Computed values

- Zr3Si3Sb8 (P-6): PET-OMAD-S (machine-learned potential) (remark: without LO-TO splitting) highest zone-center phonon frequency 274 cm-1
- PtRu₄ (I4/mmm, #139): PBE (remark: without LO-TO splitting) highest zone-center phonon frequency 232 cm-1
- GeSi₃ (P4̄m2, #115), ε_biax = +2.4% in the (100) plane: PBE (remark: without LO-TO splitting) highest zone-center phonon frequency 466 cm-1; vs expt.: Si0.75Ge0.25 (diamond-type random alloy, Fd-3m): highest zone-centre phonon = 502 cm⁻¹ (film, 300 K, Raman scattering)
- NaGaSe2 (I-42d): PET-OMat-S (machine-learned potential) (remark: without LO-TO splitting) highest zone-center phonon frequency 239 cm-1